First-principles data

Task: estimate the HSE06@PBE result for vacancy-ordered double perovskite Cs2SnBr6.
Answer: theoretical min. direct gap 2.361 eV

Q: What does HSE06@PBE give for Hf2TeSO10 (Pmc21)?
A: The theoretical bandgap energy is 3.39 eV.

Q: What does PBE give for a neutral oxygen vacancy (site 2 of 4) in Y2TaNbO8 (C2) (calculated in a cell of 24 atoms)?
A: The maximum change in position of a host atom is 0.101 Å.

Task: estimate the rev-vdW-DF2 result for a sheet of orthorhombic GeS (layer count 3).
Answer: average nearest-neighbour interatomic distance 2.443 Å, separation of the outermost nuclei along the surface normal 13.19 Å and avg. interlayer spacing 5.282 Å

Q: What does r2SCAN give for a (110)-oriented vacancy-ordered double perovskite Cs2SnCl6 surface (film 7.3 angstroms in thickness)?
A: The surface energy σ is 0.12 J/m2.

Q: What does r2SCAN give for antimony at the tin position in Cu3Sn (P63/mmc) (1 of 6 replaced)?
A: The electronic density of states near the Fermi level (within about 0.4 eV) is 0.247 states/eV per atom.

Task: estimate the WC result for a (110)-oriented MnZn surface (Pm-3m) (film 10.4 angstroms in thickness).
Answer: net magnetic moment μ 1.55 Bohr magnetons per atom

Task: estimate the PBEsol result for AlIn2Ga3P6 (Cm).
Answer: atomic volume 22.0 A^3/atom

Q: What does revPBE give for rock-salt HfC (Fm-3m)?
A: The electronic density of states near the Fermi level (within about 0.4 eV) is 0.145 states/eV per atom.

Q: What does LDA give for zinc-blende SiGe (F-43m)?
A: The cell length a is 5.512 Å.

Task: estimate the PET-OMat-S (machine-learned potential) result for WMoGeSi3 (Amm2).
Answer: VRH shear modulus G 148.1 GPa and modulus of elasticity (Hill average) 354.9 GPa

Task: estimate the PBE+D3(BJ) result for SrH2 (Fm-3m).
Answer: atomic volume 16.4 A^3/atom
In experiments on SrH2 (Pnma), the volume is 14.93 Å³/atom (293 K, diffraction).

Task: estimate the MACE-MPA-0 (machine-learned potential) result for Cd2MgZn3O6 (Cm).
Answer: heat of formation -1.61 eV/atom

Task: estimate the PBEsol result for a neutral Ge vacancy (site 1 of 3) in Ge3Si3N8 (Pm) (28-atom cell, from the pure elements) (remark: doubtful).
Answer: energy of formation 9.28 eV

Task: estimate the LDA+U result for a (10-11)-oriented TiO2 surface (P3121) (film 3.9 angstroms in thickness).
Answer: electron affinity χ 4.58 eV
Experimentally, TiO2 (rutile, P42/mnm) has an electron affinity of 4 eV (single crystal, derived from Au barrier height, assuming effective mass 9 m0, Au Schottky barrier).

Q: What does PBEsol give for a neutral titanium vacancy in TiTaSi4 (Amm2) (calculated in a cell of 30 atoms)?
A: The electronic density of states near the Fermi level (within about 0.4 eV) is 0.324 states/eV per atom.

Task: estimate the MACE-MPA-0+D3(BJ) (machine-learned potential) result for Sb2STe2 (R3m).
Answer: bulk elastic modulus 47 GPa

Task: estimate the PBEsol result for In2Te2S (Cm).
Answer: electronic density of states near the Fermi level (within about 0.2 eV) 0.093 states/eV per atom

Task: estimate the PBE+D4 result for a neutral aluminum vacancy (site 2 of 3) in Ga3Al3PSb5 (P3m1) (36-site supercell, all Δμ = 0 relative to the elemental phases) (remark: doubtful).
Answer: energy of formation 1.78 eV

Task: estimate the LDA result for phosphorus at the silicon position in Ge7Si (P3m1) (1 of 4 replaced) (remark: doubtful).
Answer: total spin moment ms of the cell 0.000 Bohr magnetons and largest local magnetic moment (spin contribution) 0.000 Bohr magnetons

Task: estimate the PET-OMat-S (machine-learned potential) result for Ni3In2Bi2 (C2/m).
Answer: atomic volume 20.0 A^3/atom

Q: What does PBEsol give for the neutral nitrogen self-interstitial in GeSi2N4 (Cc) (28-site supercell, all Δμ = 0 relative to the elemental phases)?
A: The energy of formation is 3.87 eV.

Q: What does optB86b-vdW give for a (11-20)-oriented CdSnTe2 surface (R-3m) (film 8.9 angstroms in thickness)?
A: The theoretical bandgap energy is 0.35 eV.

Q: What does LDA give for GaVC2 (P63mc) (remark: doubtful: it includes the strain energy of another functional's geometry)?
A: The heat of formation is 0.46 eV/atom.

Q: What does PBEsol give for silicon at the germanium position (site 3 of 3) in a sheet of GeP (1 of 18 replaced)?
A: The energy of substitution is -0.30 eV.

Q: What does PBEsol give for the (010) surface of HfTiSi4 (Amm2) (5.4 Å film)?
A: The average nearest-neighbour interatomic distance is 2.512 Å, the geometric slab thickness excluding atomic radii is 3.837 Å and the shortest interatomic distance is 2.372 Å.

Q: What does LDA give for a sheet of WSSe (P-3m1) (layer count 3) (remark: doubtful)?
A: The electron affinity χ is 4.23 eV.

Task: estimate the PBE0@PBE result for the (110) surface of sphalerite (ZnS) (film 9.5 angstroms in thickness).
Answer: electron affinity χ 2.89 eV
In experiments on it, the electron affinity is 3.8 eV ((110) face, photoemission ionisation energy minus band gap).

Task: estimate the LDA result for Au5CuSn6 (P-3m1).
Answer: electronic density of states near the Fermi level (within about 0.4 eV) 0.359 states/eV per atom

Q: What does HSE06@PBE give for a (100)-oriented Pb2SSe surface (P4/nmm) (film 6.4 angstroms in thickness)?
A: The theoretical bandgap energy is 1.12 eV.
Experiment gives bulk PbS0.5Se0.5 (alloy, Fm-3m) a band gap of 0.33 eV (300 K).

Q: What does PBE give for a (11-20)-oriented InAl2Sb3 surface (P3m1) (film 6.7 angstroms in thickness)?
A: The ionization energy is 4.81 eV.

Q: What does HSE06 give for MgZnO2 (P3m1)?
A: The theoretical widest DOS gap near the Fermi level EF is 3.502 eV and the theoretical gap between the highest occupied and lowest unoccupied levels is 3.502 eV.
Measurements on Mg0.5Zn0.5O (alloy) find a band gap of 4.5 eV (film, metastable solid solution).